DFT results

## Sc2Fe3Co (space group Cmcm)
DFT-r2SCAN results
mean atomic volume: 15 Å3/atom

## orthorhombic Ti4Cd3ZnB7 (space group Cmcm)
DFT-r2SCAN results
mean atomic volume: 12 Å3/atom

## Cs3Mg3CH3Br8 (space group Ama2)
r2SCAN+rVV10 results
mean atomic volume: 26 Å3/atom

## α-cesium orthomolybdate
DFT-r2SCAN results
mean atomic volume: 23 Å3/atom
experimental value: volume 23.15 Å³/atom (diffraction)

## tetragonal ZnAl2GeP4 (space group I-42m)
DFT-HSE06 results
mean atomic volume: 20 Å3/atom

## triclinic Te20O41 (space group P1)
DFT-r2SCAN results
mean atomic volume: 16 Å3/atom

## SrY5ZnS5 (space group P4/nmm)
DFT-r2SCAN results
mean atomic volume: 23 Å3/atom

## tetragonal BiOBr (space group P4/nmm)
r2SCAN+D4 results
mean atomic volume: 21 Å3/atom
experimental value: volume 20.64 Å³/atom (diffraction)

## orthorhombic CsTaMoSe2S2 (space group Pmm2)
r2SCAN+rVV10 results
mean atomic volume: 25 Å3/atom

## triclinic AgInZrF8 (space group P-1)
DFT-HSE06 results
mean atomic volume: 12 Å3/atom

## hexagonal Fe6AlGe (space group P-6m2)
DFT-r2SCAN results
mean atomic volume: 12 Å3/atom

## trigonal GaCr3Te8 (space group P-3m1)
r2SCAN+rVV10 results
mean atomic volume: 26 Å3/atom

## tetragonal Pt4Pb (space group P4/m)
DFT-PBEsol results
mean atomic volume: 16 Å3/atom

## monoclinic K3Cu2Au11 (space group P21/m)
DFT-PBEsol results
mean atomic volume: 20 Å3/atom

## monoclinic Sn3Nb4O16 (space group C2)
DFT-HSE06 results
mean atomic volume: 12 Å3/atom

## monoclinic BeGaBr3 (space group P21/c)
DFT-r2SCAN results
mean atomic volume: 29 Å3/atom